pyrite-type ruthenium ditelluride, (001)-plane biaxial strain: +3%, cell clamped out of plane / PBE (remark: without LO-TO splitting) / top optical phonon 206 cm-1; vs expt.: unstrained RuTe2 (Pa-3): highest zone-centre phonon = 247 cm⁻¹ (single crystal, 80 K, far-infrared reflectance peak)
trigonal VAsH [P3m1], cell parameters taken from VAsF / PBE+D2 / density of states within about 0.2 eV of the Fermi level 0.452 states/eV per atom
YScAlN3 [Amm2], at 4 GPa / rVV10 / calculated smallest direct gap 0.467 eV
tetragonal Sn2SSe [P4/mmm] / r2SCAN / volume 26.0 Å³/atom
CuCl, sheet / PBEsol+D3 / mean in-plane Young's modulus of the sheet 16.03 N/m
4H-zinc sulfide [P63mc], -1.5% isotropic strain within the (0001) plane / CHGNet 0.3.0+D3(BJ) (machine-learned potential) / volume 19.3 Å³/atom; vs expt.: unstrained ZnS (4-layer polytype, P63mc): volume = 19.81 Å³/atom (diffraction)
Hf2CSn MAX phase [P63/mmc] / SCAN / volume 17.0 Å³/atom
monoclinic Li2CoTiO4 [C2/m] / r2SCAN / net moment 0.38 μB/atom